NiAsVO5 (C2/c, No. 15) / PBE+U / cell length a 7.836 Å / cell length b 7.968 Å / c-axis length 7.347 Å / ∠(a, c) of the conventional cell 121.5 deg
Ba2CoSe2O6Cl2 (Pnnm, No. 58), -1.5% uniaxial strain along [010] / DFT-PBEsol / cell length a 6.814 Å / cell length b 12.31 Å / c-axis length 5.361 Å / density ρ 4.861 g/cm³ / average nearest-neighbour interatomic distance 2.016 Å / shortest Co–neighbor distance in the first coordination shell 2.035 Å [experimental value: Ba2CoSe2O6Cl2 (Pnnm): a = 6.763, b = 12.645, c = 5.387 Å (293 K, diffraction, on the paper's own axes)]
CoPd3GeSi3 (Pm, No. 6) / DFT-PBE / cell length a 5.611 Å / cell length b 3.386 Å / c-axis length 6.142 Å / density ρ 7.615 g/cm³ / average nearest-neighbour interatomic distance 2.401 Å / ∠(a, c) of the conventional cell 90.45 deg
Al2PAs (R3m), -3.6% biaxial strain in the (11-20) plane / DFT-PBEsol / cell length a 3.863 Å / c-axis length 18.62 Å / density ρ 3.211 g/cm³ / average nearest-neighbour interatomic distance 2.343 Å / shortest As–neighbor distance in the first coordination shell 2.385 Å / largest As–ligand distance in the first coordination shell 2.414 Å
AlGaCO (R3m, No. 160), at 10 GPa / DFT-PBEsol / cell length a 3.200 Å / c-axis length 15.06 Å / density ρ 4.652 g/cm³ / average nearest-neighbour interatomic distance 1.900 Å / shortest C–neighbor distance in the first coordination shell 1.889 Å / largest C–ligand distance in the first coordination shell 1.890 Å
Pb2Sn4Se3Te3 (P2/m, No. 10), -2.4% biaxial strain in the (001) plane / DFT-PBEsol / cell length a 7.352 Å / cell length b 4.262 Å / c-axis length 11.00 Å / density ρ 7.272 g/cm³ / average nearest-neighbour interatomic distance 3.015 Å / shortest Te–neighbor distance in the first coordination shell 3.066 Å
Li4CaB2O6 (Pnnm, No. 58), +1.5% biaxial strain in the (100) plane / DFT-PBE / cell length a 8.039 Å / cell length b 9.458 Å / c-axis length 3.558 Å / density ρ 2.277 g/cm³ / average nearest-neighbour interatomic distance 1.653 Å / shortest Ca–neighbor distance in the first coordination shell 2.358 Å [experimental value: Li4CaB2O6 (Pnnm): a = 8.095 Å (powder, diffraction, on the paper's own axes)]
RbCu4Te3 (P4/mmm, No. 123), +4.5% biaxial strain in the (001) plane / DFT-r2SCAN / cell length a 4.380 Å / c-axis length 10.25 Å / density ρ 6.099 g/cm³ / average nearest-neighbour interatomic distance 2.759 Å / shortest Cu–neighbor distance in the first coordination shell 2.601 Å / largest Cu–ligand distance in the first coordination shell 3.097 Å